Within rev-vdW-DF2, NiSBr (space group Pmmn) is found to have a cell volume per atom of 19.9 Å3/atom. Within PET-OMat-S (machine-learned potential), Cd6HgTe7 (space group R3m, rhombohedral) (-1.5% axial strain in the [0001] direction) is found to have a cell volume per atom of 36.2 Å3/atom. AlScO3 (space group Pnma) was studied in r2SCAN, where its cell volume per atom equals 10.5 Å3/atom. As measured, it has a volume of 9.30 Å³/atom (diffraction). ordered Si0.5Ge0.125Sn0.375 (space group Cmm2, orthorhombic) (+0.8% isotropic strain within the (001) plane) was studied in PBEsol, where its cell volume per atom equals 25.5 Å3/atom. Within SevenNet-l3i5 (machine-learned potential), Ga3BP4 (space group R3m, rhombohedral) is found to have a cell volume per atom of 18.2 Å3/atom. Ba2LaRuO6 (space group R-3, rhombohedral) was studied in PBEsol, where its cell volume per atom equals 15.4 Å3/atom. Experiment gives Ba2LaRuO6 (P-1) a volume of 15.59 Å³/atom (diffraction). Within rev-vdW-DF2, Pb2Bi2Se5 (space group P-3m1, trigonal) (+2% isotropic strain within the (0001) plane) is found to have a cell volume per atom of 29.6 Å3/atom. wurtzite MgTe (-3.6% isotropic strain within the (0001) plane) was studied in SevenNet-0+D3(BJ) (machine-learned potential), where its cell volume per atom equals 31.6 Å3/atom. In experiments on unstrained MgTe (P63mc), the volume is 32.42 Å³/atom (diffraction). Within PET-MAD-S 1.6 (machine-learned potential), OICl (space group R-3) is found to have a cell volume per atom of 26.6 Å3/atom. Within non-SCC DFTB (tight binding), SiO2 (space group Pna21, orthorhombic) (+2.4% axial strain in the [010] direction) is found to have a cell volume per atom of 14.3 Å3/atom. Measurements on unstrained SiO2 (P3221) find a volume of 12.56 Å³/atom (diffraction). Co3NiSi8 (space group C2/m, monoclinic) (+1.5% isotropic strain within the (100) plane) was studied in GFN1-xTB (tight binding), where its cell volume per atom equals 14.1 Å3/atom. MgSiN2 (space group P3m1, trigonal) was studied in revPBE, where its cell volume per atom equals 11.3 Å3/atom.